DFT results

Calculations on tetragonal KHS (I4/m, #87) with hybrid DFT (HSE06) yield a volume of 21.3 Å³ per atom.
Calculations on rhombohedral LuCuO2 (R-3m, #166) (+2% biaxial strain parallel to (10-10)) with r2SCAN+D3(BJ)-ATM yield a volume of 14.7 Å³ per atom.
Calculations on monoclinic InGa2PAs2 (Cm, #8) with DFT-LDA yield a volume of 23.0 Å³ per atom.
With DFT (PBEsol), we obtain for tetragonal K2GeMoN4 (I-4, #82) a volume of 16.4 Å³ per atom.
Experiment gives unstrained TiSe2 (P-3m1) a volume of 21.60 Å³/atom (diffraction). Calculations on TiSe2 (Pbcn) (-2.4% biaxial strain in the (001) plane) with GFN1-xTB (tight binding) (remark: doubtful: it relaxed to a cell whose proportions differ from the given one's by over 8%) yield a volume of 19.3 Å³ per atom.
With optPBE-vdW, we obtain for orthorhombic RuCuAl (Fmmm, #69) a volume of 13.9 Å³ per atom.
With SevenNet-l3i5 (machine-learned potential), we obtain for V2Ir3Ga (P4/mmm) a volume of 14.1 Å³ per atom.
With DFT (PBEsol), we obtain for LiAuO2 (Cmcm) a volume of 12.5 Å³ per atom.
With r2SCAN-L, we obtain for tetragonal Al4SnSiSe2 (I-4, #82) a volume of 25.0 Å³ per atom.
Experiment gives NaLi2N (Cmmm) a volume of 13.53 Å³/atom (diffraction). Calculations on NaLi2N (I-4m2) with WC yield a volume of 14.3 Å³ per atom.
Calculations on orthorhombic Ta2MoSi6 (C222, #21) with DFT-LDA yield a volume of 13.7 Å³ per atom.
With DFT (r2SCAN), we obtain for RbCsTl2BrCl3 (Pm) a volume of 37.6 Å³ per atom.
With LAK, we obtain for cubic W3Cr (Pm-3n, #223) a volume of 15.2 Å³ per atom.
Calculations on Sc2InGaN4 (P3m1) (+0.8% uniaxial strain along [0001]) with DFT (PBEsol) yield a volume of 13.8 Å³ per atom.
Measurements on NaScO2 (R-3m) find a volume of 11.77 Å³/atom (diffraction). Calculations on O3-NaScO2 with PET-OMAD-S (machine-learned potential) yield a volume of 11.6 Å³ per atom.
Calculations on cubic Ba2AlTaO6 (Fm-3m, #225) (under 4 GPa) with DFT (PBEsol) yield a volume of 12.2 Å³ per atom.